{"compound": "K2Ti4O9", "space_group": "C2/m", "method": "r2SCAN+rVV10", "atomic volume [A^3/atom]": 13.1}
{"compound": "PtAlGe", "space_group": "F4̄3m", "method": "r2SCAN meta-GGA", "atomic volume [A^3/atom]": 17.3}
{"compound": "YBi₂O₃", "space_group": "P3̄m1", "method": "r2SCAN+rVV10", "atomic volume [A^3/atom]": 19.3}
{"compound": "CoP₂", "space_group": "P2₁/c", "method": "GGA-PBEsol", "atomic volume [A^3/atom]": 12.6}
{"compound": "NaCdSb", "space_group": "F4̄3m", "method": "r2SCAN meta-GGA", "atomic volume [A^3/atom]": 26.9}
{"compound": "Ba₂Ag₃Ge₅", "space_group": "P4₂/mcm", "method": "r2SCAN meta-GGA", "atomic volume [A^3/atom]": 23.1}
{"compound": "BaGaSnH", "space_group": "P3m1", "method": "HSE06 hybrid DFT", "atomic volume [A^3/atom]": 24.1}
{"compound": "LiSnN", "space_group": "P6₃mc", "method": "r2SCAN+rVV10", "atomic volume [A^3/atom]": 15.0}
{"compound": "AgIn₂Te₃I", "space_group": "Cm", "method": "r2SCAN meta-GGA", "atomic volume [A^3/atom]": 37.5}
{"compound": "Hf₄Al₁₁Si", "space_group": "Pmmm", "method": "r2SCAN+rVV10", "atomic volume [A^3/atom]": 16.6}
{"compound": "NaNO₃", "space_group": "Ama2", "lab value": "NaNO3 (R-3c): volume 12.69 Å³/atom (diffraction)", "method": "r2SCAN meta-GGA", "atomic volume [A^3/atom]": 12.3}
{"compound": "NaPb₂IO₆", "space_group": "Fm3̄m", "method": "HSE06 hybrid DFT", "atomic volume [A^3/atom]": 13.7}
{"compound": "K₂Pd₃Te₄", "space_group": "Fddd", "method": "r2SCAN meta-GGA", "atomic volume [A^3/atom]": 30.4}
{"compound": "Li₂CdGeO₄", "space_group": "Pmn2₁", "lab value": "volume 11.65 Å³/atom (diffraction)", "method": "GGA-PBE", "atomic volume [A^3/atom]": 12.1}
{"compound": "antiperovskite Ti₃InN", "method": "GGA-PBE", "atomic volume [A^3/atom]": 14.8}
{"compound": "Ag₂AlIO₆", "space_group": "R3", "method": "r2SCAN meta-GGA", "atomic volume [A^3/atom]": 12.6}
{"compound": "cubic perovskite NaSbO₃", "lab value": "NaSbO3 (R-3): volume 12.92 Å³/atom (diffraction)", "method": "r2SCAN meta-GGA", "atomic volume [A^3/atom]": 11.8}
{"compound": "CuRhO₂", "space_group": "R3̄m", "lab value": "volume 11.71 Å³/atom (diffraction)", "method": "DFT-LDA", "atomic volume [A^3/atom]": 11.2}
{"compound": "LiTlBi2", "space_group": "P4/mmm", "method": "r2SCAN+rVV10", "atomic volume [A^3/atom]": 28.0}
{"compound": "K₃Na₂LiSb₂", "space_group": "P6₃/mmc", "method": "r2SCAN+rVV10", "atomic volume [A^3/atom]": 35.5}
{"compound": "RhTe", "space_group": "P63/mmc", "lab value": "volume 19.51 Å³/atom (diffraction)", "method": "GGA-PBEsol", "atomic volume [A^3/atom]": 19.5}
{"compound": "calcite-type AlBO₃", "space_group": "R3̄c", "lab value": "volume 7.91 Å³/atom (diffraction)", "method": "GGA-PBEsol", "atomic volume [A^3/atom]": 7.9}
{"compound": "MgPd₄Al₂Si", "space_group": "P4/mmm", "method": "r2SCAN meta-GGA", "atomic volume [A^3/atom]": 14.3}
{"compound": "SrThAu₂Ge₂", "space_group": "P3̄m1", "method": "GGA-PBEsol", "atomic volume [A^3/atom]": 23.2}
{"compound": "Th₂Se₅", "space_group": "P4₂/nmc", "lab value": "Th2Se5 (Pbcn): volume 24.07 Å³/atom (diffraction)", "method": "rev-vdW-DF2", "atomic volume [A^3/atom]": 24.3}
{"compound": "(HF)₃(NF₃)", "space_group": "R3", "method": "r2SCAN+D4", "atomic volume [A^3/atom]": 11.4}
{"compound": "RbAuC₄", "space_group": "P6/mmm", "method": "GGA-PBE", "atomic volume [A^3/atom]": 18.9}
{"compound": "Rb₂(IO₃)(NO₃)", "space_group": "Cm", "method": "r2SCAN+rVV10", "atomic volume [A^3/atom]": 17.0}
{"compound": "KLiPtS3", "space_group": "Cmcm", "method": "r2SCAN meta-GGA", "atomic volume [A^3/atom]": 19.9}
{"compound": "PSeCl₉", "space_group": "Ima2", "method": "r2SCAN+D4", "atomic volume [A^3/atom]": 26.4}
{"compound": "Ra2DyBiO6", "space_group": "Fm-3m", "method": "r2SCAN meta-GGA", "atomic volume [A^3/atom]": 16.4}
{"compound": "CsSbI₄", "space_group": "Cmcm", "method": "r2SCAN meta-GGA", "atomic volume [A^3/atom]": 50.5}